Simulation summary

δ-GaSe (space group P63mc), -2.4% uniaxial strain along [1-100]; rev-vdW-DF2; volume 24.6 A^3/atom; vs experimental value: unstrained GaSe (P63mc): volume 24.41 Å³/atom (diffraction)
GaPd8Mn2 (space group C2/m); GGA-PBEsol (remark: not the ground state); volume 14.4 A^3/atom
Ti2Si2MoC5 (space group P3m1), P3m1 order with 25% unlike pairs; PET-MAD-S 1.6 (machine-learned potential); volume 12.0 A^3/atom
Ti2ScPbBa2O9 (space group P-3m1); HSE06 hybrid DFT; volume 13.0 A^3/atom
Sn4Fe5Si (space group P4/mmm); GGA-PBEsol; volume 13.8 A^3/atom
Mg2Zn2SiGeO8 (space group Cm), at 16 GPa; PET-OMat-S+D3(BJ) (machine-learned potential); volume 9.9 A^3/atom
CoAl2 (space group I4/mmm); HISS; volume 12.2 A^3/atom
Al4Co6Rh3Ag3 (space group Cm); GGA-PBEsol; volume 13.0 A^3/atom
Ag5Pt3 (space group R-3m); GGA-PBEsol; volume 15.8 A^3/atom
hafnium trisulfide (HfS3) (space group P21/m), +1.5% uniaxial strain along [100]; r2SCAN+D3(BJ); volume 20.4 A^3/atom
TiNa2N2 (space group P-3m1); HISS; volume 15.1 A^3/atom
VNa2RbO4 (space group I-42m); HSE06 hybrid DFT; volume 16.0 A^3/atom
BiCoRh2 (space group I4/mmm); r2SCAN meta-GGA; volume 15.5 A^3/atom
Ir5Ag (space group P4/mmm); MACE-MPA-0 (machine-learned potential); volume 14.9 A^3/atom
Al7PAs2Sb4 (space group R3m); PET-OMAD-S (machine-learned potential); volume 25.9 A^3/atom
ruthenium (Ru) (space group Fm-3m); GGA-PBEsol; volume 13.4 A^3/atom; vs experimental value: Ru (P63/mmc): volume 13.55 Å³/atom (diffraction)